Relaxed structures from a DFT study of interstitial C in MgF2 (P42/mnm)

They can include metastable forms and reference structures, such as a clean host or a free molecule. Learned potentials proposed many of the starting structures, and made any amorphous part.

A periodic cell (CF52Mg26, charge +1, net moment 1 μB), relaxed in HSE06 with forces of up to 0.11 eV/Å left:
79
Lattice="9.2388 0 -3.0447 0 4.6194 -9.1341 4.6194 9.2388 0" pbc="T T T"
Mg 13.332 13.834 -11.981
F 8.381 10.032 -10.664
F 10.15 12.894 -10.658
Mg 6.85 6.947 -10.609
F 10.188 8.27 -10.625
Mg 11.478 11.432 -10.611
F 8.168 5.508 -10.444
Mg 4.628 4.663 -9.167
F 5.995 10.687 -9.193
Mg 9.24 4.59 -9.059
F 10.667 6.008 -9.099
F 5.996 6.058 -9.06
F 3.19 7.778 -9.128
F 7.823 7.833 -9.111
Mg 4.615 9.228 -9.129
Mg 9.249 9.171 -9.097
F 10.605 10.591 -9.092
F 7.934 12.372 -9.141
F 12.431 12.417 -9.145
F 1.004 5.871 -8.803
F 12.925 10.173 -7.659
F 5.538 3.746 -7.619
F 3.71 5.546 -7.601
F 8.333 5.507 -7.556
Mg 6.945 6.924 -7.572
F 5.533 8.339 -7.615
F 10.171 8.302 -7.577
F 3.685 10.091 -7.613
F 8.305 10.12 -7.617
Mg 6.907 11.56 -7.635
Mg 11.516 11.569 -7.616
F 5.388 12.908 -7.614
Mg 2.401 6.984 -7.491
F 3.217 3.244 -6.146
F 7.864 3.18 -6.084
Mg 4.643 4.628 -6.096
Mg 9.248 4.578 -6.066
F 10.658 5.967 -6.101
F 7.845 7.844 -6.058
Mg 4.655 9.247 -6.093
Mg 9.241 9.243 -6.101
F 6.031 10.64 -6.125
F 10.646 10.641 -6.088
F 6.029 6.043 -6.047
F 3.261 7.858 -6.009
Mg 2.344 2.31 -4.648
Mg 6.936 2.325 -4.581
F 10.207 3.621 -4.574
F 0.914 3.679 -4.556
F 5.58 3.743 -4.557
F 3.762 5.571 -4.58
Mg 11.491 6.826 -4.578
F 10.151 8.268 -4.601
F 12.945 10.096 -4.567
F 8.385 10.158 -4.576
F 8.338 5.487 -4.525
Mg 2.339 6.922 -4.521
Mg 6.954 6.949 -4.543
F 5.544 8.368 -4.523
F 3.275 3.302 -3.205
F 6.22 1.273 -3.087
F 1.443 1.415 -3.138
Mg 4.661 4.69 -3.073
Mg 9.333 9.208 -3.092
Mg 4.567 9.358 -3.126
F 7.872 3.145 -3.016
Mg 9.279 4.508 -3.05
F 10.611 5.93 -3.039
F 6.018 6.121 -2.969
F 12.35 7.684 -3.046
F 3.306 7.818 -2.964
F 7.831 7.884 -2.974
F 4.109 1.135 -1.694
Mg 2.555 2.39 -1.71
F 5.51 3.73 -1.547
F 3.682 5.47 -1.522
Mg 7.108 6.807 -1.499
F 5.737 8.775 -1.097
C 1.902 0.651 -0.602

A periodic cell (CF52Mg26, charge +1, net moment 1 μB), relaxed in DD-RSH-CAM with forces of up to 0.26 eV/Å left:
79
Lattice="9.2388 0 -3.0447 0 4.6194 -9.1341 4.6194 9.2388 0" pbc="T T T"
Mg 13.331 13.817 -11.972
F 8.424 10.011 -10.657
F 10.142 12.893 -10.654
Mg 6.856 6.951 -10.608
F 10.2 8.263 -10.627
Mg 11.477 11.433 -10.609
F 8.156 5.497 -10.454
Mg 4.63 4.665 -9.166
F 6.032 10.672 -9.196
F 7.904 12.382 -9.155
Mg 9.229 4.591 -9.059
F 10.678 6.02 -9.1
F 5.998 6.063 -9.068
F 3.187 7.777 -9.13
F 7.825 7.825 -9.109
Mg 4.619 9.232 -9.134
Mg 9.267 9.155 -9.092
F 10.614 10.588 -9.097
F 12.409 12.418 -9.138
F 0.984 5.845 -8.749
F 12.924 10.182 -7.677
F 5.519 3.747 -7.621
F 3.719 5.548 -7.594
F 8.339 5.504 -7.559
Mg 6.942 6.923 -7.577
F 5.525 8.345 -7.617
F 10.169 8.302 -7.57
F 3.703 10.101 -7.62
F 8.329 10.114 -7.622
Mg 6.917 11.552 -7.638
Mg 11.506 11.574 -7.619
F 5.366 12.899 -7.595
Mg 2.422 6.995 -7.479
F 3.211 3.235 -6.147
F 7.855 3.174 -6.083
Mg 4.641 4.633 -6.096
Mg 9.252 4.577 -6.074
F 10.666 5.979 -6.1
F 7.837 7.835 -6.061
Mg 9.243 9.24 -6.097
Mg 4.66 9.254 -6.097
F 6.047 10.642 -6.129
F 10.656 10.646 -6.092
F 6.036 6.047 -6.05
F 3.266 7.861 -6.005
Mg 2.343 2.313 -4.648
Mg 6.928 2.328 -4.578
F 10.207 3.638 -4.587
F 0.913 3.695 -4.565
F 5.569 3.748 -4.565
F 3.77 5.563 -4.571
Mg 11.489 6.829 -4.58
F 10.149 8.278 -4.597
F 8.384 10.143 -4.582
F 12.933 10.084 -4.558
F 8.359 5.477 -4.533
Mg 2.343 6.919 -4.523
Mg 6.956 6.945 -4.546
F 5.528 8.374 -4.518
F 1.43 1.425 -3.164
F 3.283 3.286 -3.199
F 6.191 1.316 -3.083
Mg 9.297 4.504 -3.057
Mg 4.665 4.679 -3.07
Mg 9.336 9.209 -3.092
Mg 4.538 9.384 -3.147
F 7.869 3.151 -3.019
F 10.628 5.926 -3.04
F 6.056 6.089 -2.975
F 12.318 7.697 -3.042
F 3.283 7.829 -2.975
F 7.84 7.849 -2.977
F 4.077 1.084 -1.691
Mg 2.555 2.384 -1.714
F 5.505 3.726 -1.54
F 3.709 5.491 -1.524
Mg 7.154 6.76 -1.506
F 5.736 8.842 -1.045
C 1.826 0.719 -0.59
